DFT results

| Crystal | Space group | System | Functional | Mean atomic volume [A^3/atom] | expt. |
|---|---|---|---|---|---|
| barium aluminum tantalum oxide Ba2AlTaO6 | Fm-3m, #225 | input cell with Fm-3m symmetry | LDA | 12 | - |
| anatase-type ZrO2 | I4_1/amd, #141 | uniaxial strain ε = -1.5% along [001] | PBEsol | 14 | unstrained ZrO2 (P21/c): volume 11.74 Å³/atom (diffraction) |
| ordered W0.5Mo0.5S0.5Te1.5 | Imm2, #44 | biaxial ε∥ = -3%, (010) plane | LDA | 22 | - |
| Sr2HfGeO6 | Fm-3m, #225 | - | r²SCAN | 12 | - |
| InLiH2F2 | R3m, #160 | at 8 GPa | PBEsol | 10 | - |
| GaSb-I | - | - | LAK | 31 | - |
| D022 HfAl3 | I4/mmm | - | MACE-MPA-0 (machine-learned potential) | 17 | - |
| Cr2FeRuN | P4/mmm | - | PBE | 11 | - |
| ordered Si0.5Sn0.5 | I-4m2, #119 | at 1.5 GPa | GFN1-xTB (tight binding) | 19 | - |
| CSi5N8 | F-43m, #216 | - | WC | 8 | - |
| tantalum niobium oxide TaNbO5 | Pmc2_1, #26 | biaxial ε∥ = +1.5%, (010) plane | r²SCAN | 18 | - |
| orthorhombic NiGe | Pnma | -0.75% biaxial strain in the (001) plane | PET-OMAD-S (machine-learned potential) | 13 | unstrained NiGe (Pnma): volume 13.40 Å³/atom (diffraction) |